Calculated properties

Q: What does PBEsol give for GaAlN2 (R-3m) (+2% biaxial strain in the (11-20) plane)?
A: The shear modulus (Hill average) is 155.8 GPa, the Young's modulus (Hill average) is 376.3 GPa, the energy relative to the unstrained cell is 12.45 meV/atom, the mean in-plane stress, positive in tension is 11.37 GPa and the Poisson's ratio (Hill average) is 0.208.

Task: estimate the PET-OMAD-S (machine-learned potential) result for ordered In<sub>0.75</sub>Al<sub>0.25</sub>Sb (P-4m2, no. 115).
Answer: shear modulus (Hill average) 21.26 GPa, Young's modulus (Hill average) 54.76 GPa, elastic constant C11 74.78 GPa, elastic constant C12 17.12 GPa, elastic constant C13 35.18 GPa and elastic constant C33 62.66 GPa

Task: estimate the LDA result for rock-salt strontium oxide.
Answer: shear modulus (Hill average) 64.23 GPa, Young's modulus (Hill average) 160.1 GPa, elastic constant C11 210.2 GPa, elastic constant C12 52.37 GPa, elastic constant C44 55.96 GPa and Poisson's ratio (Hill average) 0.246
In the lab, it shows a shear modulus of 58.69 GPa (rock salt, single crystal, 298 K, Hill average from single-crystal constants, ultrasonic pulse), a Young's modulus of 143 GPa (cubic, polycrystal, 293 K), a C11 of 160.1 GPa (cubic, single crystal, 300 K), a C12 of 42 GPa (single crystal, 200 K), a C44 of 59.3 GPa (single crystal, 240 K) and a Poisson's ratio of 0.21 (cubic, polycrystal, 293 K).

Q: What does MACE-MPA-0 (machine-learned potential) give for TaMoW<sub>2</sub> (P4/mmm, no. 123)?
A: The shear modulus (Hill average) is 122.5 GPa, the Young's modulus (Hill average) is 327.2 GPa, the elastic constant C11 is 492.9 GPa, the elastic constant C12 is 289.4 GPa, the elastic constant C13 is 223.4 GPa and the elastic constant C33 is 533.5 GPa.

Task: estimate the PET-OMAD-S (machine-learned potential) result for Ca<sub>2</sub>ZnN<sub>2</sub> (I4/mmm, no. 139).
Answer: shear modulus (Hill average) 43.86 GPa, Young's modulus (Hill average) 111.9 GPa, Poisson's ratio (Hill average) 0.276, longitudinal speed of sound in a polycrystal 6.195 km/s, transverse speed of sound in a polycrystal 3.448 km/s and elastic Debye temperature 457.3 K

Task: estimate the PBEsol result for alpha-cristobalite silica (P4<sub>1</sub>2<sub>1</sub>2, no. 92) (at p = 1.5 GPa).
Answer: shear modulus (Hill average) 38.31 GPa, Young's modulus (Hill average) 67.13 GPa, elastic constant C11 58.06 GPa, elastic constant C12 7.82 GPa and elastic constant C13 -3.23 GPa
Experimentally, SiO2 (P41212) at ambient pressure has a C13 of -4.4 GPa (single crystal, Brillouin scattering). Experimentally, SiO2 (P43212) at ambient pressure has a C11 of 59.4 GPa (Brillouin scattering) and a C12 of 3.8 GPa (Brillouin scattering). Experimentally, SiO2 (α-cristobalite, P41212) has a Young's modulus of 65.17 GPa (298 K, isotropic aggregate average from single-crystal elastic constants). Experimentally, SiO2 (α-cristobalite, P41212) at ambient pressure has a shear modulus of 39.1 GPa (298 K, Voigt-Reuss-Hill average).

Task: estimate the PBEsol result for cristobalite-type boron arsenate (I-4, no. 82) (ε<sub>biax</sub> = +0.5% in the (001) plane).
Answer: shear modulus (Hill average) 40.81 GPa, Young's modulus (Hill average) 96.75 GPa, elastic constant C11 113.3 GPa, elastic constant C12 -12.83 GPa and elastic constant C13 43.22 GPa

Q: What does PET-OMAD-S (machine-learned potential) give for ordered Mg<sub>0.5</sub>Zn<sub>0.5</sub>O (P4/mmm, no. 123)?
A: The shear modulus (Hill average) is 100.2 GPa, the Young's modulus (Hill average) is 252.6 GPa, the highest zone-centre vibration of the computed cell is 504.3 cm⁻¹, the energy of mixing from MgO and ZnO in the Fm-3m structure is -10.36 meV/atom, the Poisson's ratio (Hill average) is 0.260 and the longitudinal speed of sound in a polycrystal is 7.647 km/s.

Task: estimate the PBEsol result for zinc selenide.
Answer: shear modulus (Hill average) 28.72 GPa, Young's modulus (Hill average) 75.24 GPa, elastic constant C11 89.66 GPa, elastic constant C12 54.10 GPa and elastic constant C44 39.61 GPa
Experiment gives it a shear modulus of 28.5 GPa (polycrystal), a Young's modulus of 67.3 GPa (zinc blende), a C11 of 85.9 GPa (295 K, ultrasonic pulse echo), a C12 of 48.8 GPa (298 K) and a C44 of 44 GPa (cubic, 293 K).

Q: What does PBEsol give for antifluorite sodium selenide?
A: The shear modulus (Hill average) is 15.54 GPa, the Young's modulus (Hill average) is 38.73 GPa, the elastic constant C11 is 46.31 GPa, the elastic constant C12 is 15.06 GPa and the elastic constant C44 is 15.48 GPa.

Q: What does PET-OMAD-S (machine-learned potential) give for NiCu<sub>2</sub>Al (P2/m, no. 10)?
A: The shear modulus (Hill average) is 55.20 GPa, the Young's modulus (Hill average) is 147.5 GPa, the Poisson's ratio (Hill average) is 0.336, the longitudinal speed of sound in a polycrystal is 5.436 km/s, the transverse speed of sound in a polycrystal is 2.699 km/s and the elastic Debye temperature is 397.7 K.

Q: What does PET-OMAD-S (machine-learned potential) give for CdPtF6 (R-3)?
A: The shear modulus (Hill average) is 14.55 GPa, the Young's modulus (Hill average) is 37.20 GPa, the elastic constant C11 is 41.33 GPa, the elastic constant C12 is 10.06 GPa, the elastic constant C13 is 27.90 GPa and the elastic constant C33 is 59.89 GPa.